DFT results

crystal; space group; case; functional; remark; result; experimental value
monoclinic La4Y2Si3Se3; C2/m; -; DFT-r2SCAN; -; mean Si-site bond distance (CN = 6) 2.996 Å; -
SrCd2Au2Al2; R-3m; -; DFT-r2SCAN; -; bulk modulus K 68 GPa; -
tetragonal TiMnIrRu; P42/mmc; -; DFT-HSE06; -; magnetic moment per atom 1.0 μB per atom; -
B7N2P5; I-4m2; -; DFT-PBEsol; -; formation energy from the elements -0.3 eV per atom; -
rhombohedral Rh4CuAl3; R-3m; -0.5% [1-100] uniaxial strain; optB88-vdW; -; DOS near EF (about ±0.2 eV) 0.358 states/eV per atom; -
monoclinic As2SSe2; C2/m; 2 GPa; vdW-DF-cx; -; atomic volume 22 Å^3/atom; -
orthorhombic BaCuO2; Cmmm; -0.8% [010] uniaxial strain; DFT-r2SCAN; -; atomic volume 15 Å^3/atom; -
monoclinic ordered GaTe0.625Se0.375; Pm; Pm configuration, 47% heteroatomic pairs; HSE06+D3; doubtful: the cell may not be fully relaxed; theoretical lowest direct bandgap 1.192 eV; -
cubic PoCl2; Fm-3m; -; PBEsol+SOC; -; atomic volume 29 Å^3/atom; PoCl2 (Pmmm): volume = 23.77 Å³/atom (diffraction)
monoclinic MgMnO2; P21/m; [100], [010] shear strain component = +0.75%; DFT-r2SCAN; -; conduction-band effective mass 0.36 m0; -
hexagonal Mg2Sc2O5; P63/mmc; -1.5% [1-100] uniaxial strain; DFT-r2SCAN; -; atomic volume 12 Å^3/atom; -
trigonal BeCdHgSe3; P3m1; +0.5% isotropic strain within the (0001) plane; WC; -; theoretical lowest direct bandgap 0.217 eV; -
monoclinic C12H16CdN2S8; C2/m; -; HSE06+D3(BJ); -; theoretical bandgap energy 2.3 eV; -
rhombohedral Mg2GaVO6; R3; lattice parameters set to Mg2InVO6 values; GW (G0W0 from HSE06); -; theoretical lowest direct bandgap 4.362 eV; -
SnS; P63/mmc; -; DFT-HSE06; -; DOS near EF (about ±0.2 eV) 0.102 states/eV per atom; -
tetragonal CaLaFe4Si4; P4/mmm; -; AM05; -; DOS near EF (about ±0.2 eV) 0.770 states/eV per atom; -
CuPtNi2Al2; Amm2; +1.6% uniaxial strain along [001]; DFT-r2SCAN; -; "DOS near EF (about ±0.2 eV) 0.414 states/eV per atom; elastic strain energy 1.368 meV/atom; axial stress under uniaxial loading (tensile positive) 2.193 GPa"; -
monoclinic ordered KAl0.5Ga0.5Se2; C2; C2 configuration, 100% heteroatomic pairs; PET-OMAD-S (machine-learned potential); -; atomic volume 29 Å^3/atom; -
monoclinic HfSc5Ru8In2; P2/m; -; DFT-HSE06; -; atomic volume 16 Å^3/atom; -
orthorhombic N; Immm; 1.5 GPa; HSE06+BSE; -; median energy of optical excitations 12.21 eV; -
Al2B6N5P3; P3m1; -2% uniaxial strain along [1-100]; GFN1-xTB (tight binding); -; atomic volume 10 Å^3/atom; -
NiAg4Al5; P3m1; -2% biaxial strain in the (0001) plane; DFT-PBEsol; -; atomic volume 15 Å^3/atom; -
NbWCo10; P312; -; DFT-PBEsol; -; "DOS near EF (about ±0.4 eV) 1.339 states/eV per atom; spin polarisation of the electronic states near the Fermi level -27.48 %; largest on-site spin moment 1.048 Bohr magnetons"; -
orthorhombic AsF3; Ama2; -; evGW0@PBEsol; -; "strong-absorption edge at α = 10 × 10⁴ cm⁻¹ 9.552 eV; extinction coefficient at 589 nm 0.000"; -
rhombohedral Fe6Co; R-3m; -; HSEsol; -; magnetic moment per atom 2.6 μB per atom; -
rhombohedral Sr3Bi2Se6; R-3m; -; MACE-MPA-0+D3(BJ) (machine-learned potential); -; "GH 23.69 GPa; polycrystalline Young's modulus (Hill) 60.09 GPa; C11 79.65 GPa; C12 24.51 GPa; C13 30.08 GPa; C33 61.79 GPa"; -
HfTaSi2C4; P3m1; -; DFT-HSE06; -; DOS near EF (about ±0.2 eV) 0.306 states/eV per atom; -
orthorhombic Sc4SiPS2; Cccm; -; PET-OMat-S (machine-learned potential); -; bulk modulus K 93 GPa; -
Ga5AsSb4; I-4; +1.5% biaxial strain in the (110) plane; DFT-HSE06; -; "c-axis lattice parameter 6.134 Å; ρ_calc 5.375 g/cm3; nearest-neighbor distance averaged over all atoms 2.580 Å; distance from gallium to the closest atom in its first coordination shell 2.496 Å; largest Ga–ligand distance in the first coordination shell 2.686 Å; εzz (z normal to the (110) plane) -0.941 %"; -
rhombohedral Hg3S2Se; R3m; -; rev-vdW-DF2; -; theoretical bandgap energy 0.0 eV; -
orthorhombic Sc4SnSe3; Cmmm; -2.25% isotropic strain within the (010) plane; DFT-PBEsol; -; "DOS near EF (about ±0.2 eV) 0.456 states/eV per atom; elastic strain energy 15.28 meV/atom; avg. in-plane stress (+ = tension) -5.540 GPa"; -
tetragonal V7Ru; I4/mmm; -; DFT-r2SCAN; -; atomic volume 13 Å^3/atom; -